Computed values

r2SCAN gives LuPaO4 (R-3m) a formation energy of -3.97 eV/atom. r2SCAN gives Li2ZnGeS4 (I-4) a formation energy of -1.04 eV/atom. r2SCAN predicts that MnNiAs (P4/nmm) has a formation energy of -0.41 eV/atom. PBE predicts that SrIn4As4 (P-3m1) has a formation energy of -0.43 eV/atom. r2SCAN+rVV10 predicts that SnI3 (R-3) has a formation energy of -0.37 eV/atom. HSEsol predicts that Tl2SnCl6 (Fm-3m) has a formation energy of -1.11 eV/atom. r2SCAN predicts that Sr2FeSbO6 (I4/m) has a formation energy of -2.39 eV/atom. r2SCAN predicts that MgPdSi (P-62m) has a formation energy of -0.48 eV/atom. r2SCAN predicts that Ti2MoIn (Fm-3m) has a formation energy of -0.20 eV/atom. PBE gives YCl2 (I4/mmm) a formation energy of -1.96 eV/atom. r2SCAN predicts that PbSnMo2S6 (Pc) has a formation energy of -0.79 eV/atom. PBE gives La2Pt2Bi (P4/mbm) a formation energy of -1.09 eV/atom. r2SCAN predicts that Ti4TaNb2Hg (I4/mmm) has a formation energy of 0.05 eV/atom. r2SCAN predicts that ScCoSi2 (Pnma) has a formation energy of -0.68 eV/atom. r2SCAN+U gives Ca3FeSnO6 (R-3c) a formation energy of -2.56 eV/atom. r2SCAN+U predicts that AgMoO2F4 (C2/m) has a formation energy of -1.93 eV/atom. PBE gives Os3P (P6_3/mmc) a formation energy of 0.56 eV/atom. r2SCAN+rVV10 gives BaNi2BeGe (Cmcm) (nonmagnetic calculation) a formation energy of -0.22 eV/atom. r2SCAN+U predicts that CsFeMo2O8 (P-3m1) has a formation energy of -1.91 eV/atom. r2SCAN+U predicts that Ca3Co3Fe2O12 (Pm) has a formation energy of -1.81 eV/atom. r2SCAN gives Nb2MnB2 (P4/mbm) a formation energy of -0.64 eV/atom. Experimentally, LiMn2O4 (Fd-3m) has a formation enthalpy of -1381 kJ/mol (298 K). r2SCAN+U gives LiMn2O4 (R-3m) a formation energy of -2.03 eV/atom. As measured, NiB (orthorhombic, Cmcm) has a formation enthalpy of -46.4 kJ/mol (298 K). r2SCAN gives NiB (I4_1/amd) a formation energy of -0.23 eV/atom. r2SCAN gives BaCu2Ge2 (P4/nmm) a formation energy of -0.30 eV/atom.